DFT results

When D022 TiAl3 (space group I4/mmm) (-2.4% uniaxial strain along [110], other dimensions held) is calculated with PET-OMat-S (machine-learned potential), the E(ε) − E(0) is 7.477 meV/atom and the uniaxial stress (tension positive) is -6.636 GPa.
We ran HSE06@PBE on hexagonal W3MoTe8 (space group P-6m2) ((0001) in-plane biaxial strain of -1.5%) and found that its computed bandgap is 1.1 eV.
When tetragonal Mg3Ag2P2S (space group P4/mmm) is calculated with DFT-PBEsol, the computed bandgap is 0.0 eV.
We ran DFT-PBE on tetragonal Zn2TeSe (space group P-4m2) ((100) in-plane biaxial strain of -0.5%) and found that its E(ε) − E(0) is 0.412 meV/atom and its average in-plane stress (σ_xx + σ_yy)/2 (tensile > 0) is -0.493 GPa.
We ran DFT-PBEsol on rhombohedral Ga7P4As3 (space group R3) ((0001) in-plane biaxial strain of +1%) and found that its E(ε) − E(0) is 2.384 meV/atom and its average in-plane stress (σ_xx + σ_yy)/2 (tensile > 0) is 1.755 GPa.
When rutile iron difluoride (space group P4_2/mnm) is calculated with DFT-PBE, the cell length a is 4.727 angstrom, the c is 3.355 angstrom, the mass density is 4.158 g cm⁻³, the mean NN distance is 1.995 angstrom, the shortest F–X distance (X in the first shell) is 1.995 angstrom and the maximum first-shell F–neighbour separation r_max is 2.152 angstrom. In experiments on it, a = 4.697, c = 3.309 Å (diffraction) and the density is 4.28 g/cm³ (rutile).
When orthorhombic LiInHf2O6 (space group Pmm2) is calculated with PW91, the m_e* is 0.59 mₑ.
We ran DFT-PBE on tetragonal BaNi2PAs (space group P4mm) (AFM stacking of FM (100) layers) and found that its magnetic moment per atom is 0.0 μB/atom.
When Zn4S3Se (space group P3m1) (-1% uniaxial strain along [0001]) is calculated with DFT (LDA), the average strain perpendicular to the loading direction is 0.266 %.
We ran DFT (LDA) on orthorhombic Ga2AlSb3 (space group Imm2) (pressurized to 6 GPa) and found that its computed bandgap is 0.7 eV.
When tetragonal Hf3SnO8 (space group P-4m2) is calculated with GW (G0W0@PBEsol), the computed bandgap is 4.2 eV.
When monoclinic V4Ni4GeSi3 (space group Pm) is calculated with MACE-MPA-0 (machine-learned potential), the formation energy is -0.5 eV atom⁻¹.
We ran DFT-PBE on LiFeF4 (space group Cmmm) (remark: not the ground state) and found that its atomic volume is 11 Å³/atom.
When tetragonal MnFePt6 (space group P4/mmm) is calculated with DFT (LDA), the magnetic moment per atom is 1.1 μB/atom.
We ran DFT (r2SCAN) on rhombohedral Ga5AlSb6 (space group R3) and found that its computed direct band gap is 0.459 eV.
We ran DFT-PBEsol on Ta3VO10 (space group Pm) (+1.6% biaxial strain in the (001) plane) and found that its E(ε) − E(0) is 5.424 meV/atom and its average in-plane stress (σ_xx + σ_yy)/2 (tensile > 0) is 4.171 GPa.
We ran PBE+D3(BJ) on hexagonal CaCdSb (space group P-62m) and found that its atomic volume is 27 Å³/atom.
When triclinic TiGeSi2N4O2 (space group P1) is calculated with DFT-PBE (remark: doubtful), the m_e* is 1.49 mₑ.
We ran DFT (r2SCAN) on hexagonal BaAlBO3F2 (space group P-62c) (+1.5% strain applied along the [0001] axis) and found that its m_e* is 0.46 mₑ.
We ran PBE+D3(BJ) on hexagonal Ge3Si3N8 (space group P-6) ((0001) in-plane biaxial strain of +3%) (remark: doubtful) and found that its direction-averaged hole mass m_h (harmonic mean) is 2.009 mₑ.
We ran PET-OMat-S (machine-learned potential) on monoclinic Au2GeS3 (space group Cc) and found that its atomic volume is 25 Å³/atom.
We ran DFT (r2SCAN) on zinc-blende beryllium monoxide ((111) in-plane biaxial strain of +0.8%) and found that its atomic volume is 7 Å³/atom. Measurements on unstrained BeO (P63mc) find a volume of 6.90 Å³/atom (diffraction).
We ran DFT (LDA) on hexagonal TaSeTe (space group P-6m2) and found that its electronic density of states near the Fermi level (within about 0.2 eV) is 1.036 states/eV per atom.
We ran HSE06@PBE on W4S5Se3 (space group P3m1) and found that its computed bandgap is 1.2 eV.
When cubic PbSrHf2O6 (space group Fm-3m) is calculated with DFT-PBEsol (remark: doubtful), the direction-averaged hole mass m_h (harmonic mean) is 1.450 mₑ.
When Zn3Ge3P4Br4 (space group Imm2) (on the lattice of Zn3Ge3P4Cl4) is calculated with vdW-DF (remark: doubtful), the electronic density of states near the Fermi level (within about 0.4 eV) is 0.178 states/eV per atom.
When trigonal VMoN2 (space group P-3m1) is calculated with AM05, the electronic density of states near the Fermi level (within about 0.2 eV) is 0.478 states/eV per atom and the avg. Fermi velocity v_F is 4.936 10⁵ m/s.
When Ti3B2Si (space group P63/mmc) (on the lattice of Ti3C2Si) is calculated with DFT-PBE, the electronic density of states near the Fermi level (within about 0.4 eV) is 0.550 states/eV per atom.
When spinel MgIn2O4 (space group Fd-3m) (at 1.5 GPa) is calculated with LDA (VWN), the computed direct band gap is 1.932 eV.
When tetragonal zirconium silicon sulfide (ZrSiS) (space group P4/nmm) is calculated with DFT-PBEsol (remark: without LO-TO splitting), the ω_max(Γ) is 368 cm^-1. Experiment gives it a highest zone-centre phonon of 347 cm⁻¹ (tetragonal PbFCl-type, single crystal, 300 K, Raman spectroscopy).
When trigonal dineodymium trisulfide (Nd2S3) (space group P-3m1) is calculated with DFT-PBEsol, the magnetic moment per atom is 1.2 μB/atom.
When tetragonal Ga2Al3As5 (space group I-4m2) ((001) in-plane biaxial strain of -0.8%) is calculated with DFT-PBE (remark: without LO-TO splitting), the ω_max(Γ) is 381 cm^-1.